First-principles data

## monoclinic GdC2 (gadolinium dicarbide) (C2/m)
r2SCAN results
volume: 13.6 Å³ per atom

## trigonal BiBr6CsSn (P-31m)
r2SCAN results
volume: 41.2 Å³ per atom

## monoclinic C6H5NSe3 (P21/m), at 1 GPa
r2SCAN+D3(BJ) results
volume: 14.0 Å³ per atom

## tetragonal AuInS2 (P42/m), +1% (001) biaxial strain
HSE06 results
volume: 35.2 Å³ per atom

## GaMnIr2 (P4/mmm), spins parallel
OFR2 results
volume: 13.6 Å³ per atom

## tetragonal GeHf2O8Si (I-4)
r2SCAN results
volume: 9.9 Å³ per atom

## rhombohedral Ca4GeIr4Si3 (R3)
HSE12s results
volume: 21.3 Å³ per atom

## trigonal Hg2Mg2STe3 (P3m1)
TPSSh results
volume: 32.4 Å³ per atom

## monoclinic Cd5MgSe3Te3 (Pm)
PBEsol results
volume: 30.6 Å³ per atom

## tetragonal ordered NbW0.5Mo0.5 (P4/mmm)
PET-OMat-S (machine-learned potential) results
volume: 17.0 Å³ per atom

## rhombohedral GaS3Sb (R3m)
PET-OMAD-S+D3(BJ) (machine-learned potential) results
volume: 19.7 Å³ per atom

## wolframite-type magnesium tungstate, +1% (001) biaxial strain
HSE06 results
volume: 11.1 Å³ per atom
observed: unstrained MgWO4 (P2/c): volume 11.00 Å³/atom (diffraction)

## rhombohedral Ir3MnO8 (R-3m)
rev-vdW-DF2 results
volume: 11.7 Å³ per atom

## orthorhombic Pd7Pt (Cmmm), under uniaxial strain of +1.5% in the [001] direction
r2SCAN results
volume: 15.0 Å³ per atom

## tetragonal Bi2SSc4Se (I-4m2)
PBEsol results
volume: 22.5 Å³ per atom

## Pb8S5SeTe2 (P2/m), +3% uniaxial strain along [001]
SOGGA11 results
volume: 28.3 Å³ per atom